Simulation summary

Experiment gives CuZr2 (I4/mmm) a volume of 19.33 Å³/atom (diffraction). PET-OMat-S (machine-learned potential) gives monoclinic intermetallic CuZr2 (C2/m) a cell volume per atom of 19.4 A^3/atom.

LDA predicts that Si at the N position (Si_{N}) (site 3 of 5) in rhombohedral yttrium scandium indium nitride Y2Sc2InN5 (R3m) (site fraction 1/15) (remark: doubtful) has a total spin magnetic moment of the cell of 0.000 μB and a maximum local spin moment of 0.000 μB.

Experiment gives bulk Nb3B2 (P4/mbm) a band gap of 0 eV (metallic, no gap). LDA gives the (100) facet of tetragonal niobium boride Nb3B2 (P4/mbm) (6.2 Å thin film) a computed band-gap energy of 0.00 eV.

PBE predicts that tetragonal Ti2CN (P4/mmm) has a density of states within about 0.2 eV of the Fermi energy of 0.319 states/eV per atom and an average vF of 5.933 10⁵ m/s.